Computed values

orthorhombic BiTaO$_4$ by r²SCAN+rVV10 -> calculated band gap E$_g$ 3.5 eV; vs lab value: BiTaO4 (phase not stated): band gap = 2.7 eV
FeGa$_3$ (P4$_2$/mnm), based on the r2SCAN crystal structure by DD-r²SCANH with spin-orbit coupling -> calculated band gap E$_g$ 0.8 eV
A-type Pr2O3 (P-3m1) by AM05 (remark: 4f levels left out) -> calculated band gap E$_g$ 3.8 eV; vs lab value: band gap = 3.8 eV (hexagonal)
Er$_3$Al$_5$O$_{12}$ garnet by DFT (PBE) (remark: 4f levels left out) -> calculated band gap E$_g$ 4.8 eV
orthoferrite YbFeO$_3$ (Pnma) by HSEsol -> calculated band gap E$_g$ 3.5 eV; vs lab value: optical gap = 2.1 eV (orthorhombic)
SmScO3 (Pnma), on the r2SCAN structure by DD-r²SCANH (remark: 4f levels left out) -> calculated band gap E$_g$ 7.1 eV; vs lab value: SmScO3 (Pnma): band gap = 5.55 eV (film, ellipsometry)
SbAs (R3m) by HSEsol -> calculated band gap E$_g$ 0.0 eV; vs lab value: band gap = 0 eV (metallic, no gap)
InBr (Cmcm) by rVV10 -> calculated band gap E$_g$ 1.1 eV; vs lab value: band gap = 2.13 eV (single crystal, 2 K, wavelength-modulated absorption)
InPS$_4$ (I-4), based on the r2SCAN crystal structure by G₀W₀@r²SCAN -> calculated band gap E$_g$ 4.0 eV; vs lab value: band gap = 3.44 eV
Ag2PdO2 (Immm) by HSE06+D3 -> calculated band gap E$_g$ 1.1 eV
γ-Ge$_3$N$_4$ by HSEsol -> calculated band gap E$_g$ 3.5 eV
Cs$_2$CO$_3$ (P2$_1$/c) by HSEsol -> calculated band gap E$_g$ 5.1 eV